DFT results

[SevenNet-0 (machine-learned potential)] TiTaMo2 [Imm2]: cell volume per atom = 16.5 A^3/atom
[DFT-PBE] tetragonal Sr₂SnHfO₆ [P4/mmm]: cell volume per atom = 14.1 A^3/atom
[MACE-MPA-0 (machine-learned potential)] trigonal Li₂MnF₆ (lithium hexafluoromanganate(IV)) [P3̄m1], +1% equibiaxial strain in (0001): cell volume per atom = 11.1 A^3/atom [experimental value: unstrained Li2MnF6 (P-3m1): volume = 10.44 Å³/atom (diffraction)]
[DFT (LDA)] rhombohedral Bi₂Te₃ (bismuth telluride) [R3̄m]: cell volume per atom = 32.5 A^3/atom [experimental value: volume = 33.87 Å³/atom (diffraction)]
[DFT-r2SCAN] rhombohedral TiZrCN [R3m]: cell volume per atom = 11.2 A^3/atom
[vdW-DF-cx] trigonal W₂Ti₂S₃Se₅ [P3m1]: cell volume per atom = 20.0 A^3/atom
[PBE+D3(BJ)] rhombohedral aluminum carbide [R3̄m], uniaxial strain ∥ [0001]: +2%: cell volume per atom = 11.7 A^3/atom [experimental value: unstrained Al4C3 (R-3m): volume = 11.42 Å³/atom (diffraction)]
[PBE+D3(BJ)] monoclinic MoReS₄ [Pm], +3% equibiaxial strain in (001): cell volume per atom = 17.6 A^3/atom
[SevenNet-0 (machine-learned potential)] orthorhombic NiGe₂ (nickel digermanide) [Cmce], -1% equibiaxial strain in (001): cell volume per atom = 15.2 A^3/atom
[DFT-r2SCAN] monoclinic LaBi₃O₈ [Cm], +1.5% equibiaxial strain in (100): cell volume per atom = 15.2 A^3/atom
[SevenNet-0 (machine-learned potential)] tetragonal Ti₂Ru₄IrAl₃ [P4mm], -2.4% equibiaxial strain in (001): cell volume per atom = 13.8 A^3/atom
[DFT-PBE] tetragonal Fe₂RhCoAl₄ [P4/mmm]: cell volume per atom = 12.2 A^3/atom
[MACE-MPA-0 (machine-learned potential)] monoclinic Nb₂TiVSe₈ [C2/m], -0.75% equibiaxial strain in (001): cell volume per atom = 21.2 A^3/atom
[GFN1-xTB (tight binding)] hexagonal ordered Si₀.₅Ge₀.₅ [P6̄m2], -0.5% equibiaxial strain in (101̄0): cell volume per atom = 23.0 A^3/atom
[rev-vdW-DF2] monoclinic MgCuO₂ [Cm]: cell volume per atom = 11.1 A^3/atom
[DFT-PBE] InGa3As4 [Cm], +1.6% biaxial strain in the (100) plane: cell volume per atom = 26.0 A^3/atom
[PET-OMAD-S (machine-learned potential)] rhombohedral ordered W₀.₅Mo₀.₅B₂ [R3̄m], +1.5% equibiaxial strain in (101̄0): cell volume per atom = 9.2 A^3/atom
[DFT-PBE] monoclinic ordered Ge₀.₅Si₀.₅O₂ [C2]: cell volume per atom = 16.1 A^3/atom
[MACE-MPA-0 (machine-learned potential)] triclinic CuWO₄ (copper tungstate) [P1̄], uniaxial strain ∥ [010]: -1%: cell volume per atom = 11.9 A^3/atom [experimental value: unstrained CuWO4 (P-1): volume = 11.10 Å³/atom (diffraction)]
[DFT-PBEsol] tetragonal ruthenium sesquisilicide, uniaxial strain ∥ [001]: -3%: cell volume per atom = 13.5 A^3/atom [experimental value: unstrained Ru2Si3 (P-4c2): volume = 13.47 Å³/atom (diffraction)]
[PET-OMAD-S+D3(BJ) (machine-learned potential)] rhombohedral ordered CdS₀.₆Se₀.₄ [R3m]: cell volume per atom = 25.3 A^3/atom
[MACE-MPA-0 (machine-learned potential)] cubic PbSrSn₂O₆ [Fm3̄m]: cell volume per atom = 13.9 A^3/atom
[PET-MAD-S 1.6 (machine-learned potential)] AlSb [F-43m], +3% biaxial strain in the (110) plane: cell volume per atom = 30.8 A^3/atom [experimental value: unstrained AlSb (F-43m): volume = 28.86 Å³/atom (diffraction)]
[MACE-MPA-0 (machine-learned potential)] Sn2C [I41/amd]: cell volume per atom = 19.0 A^3/atom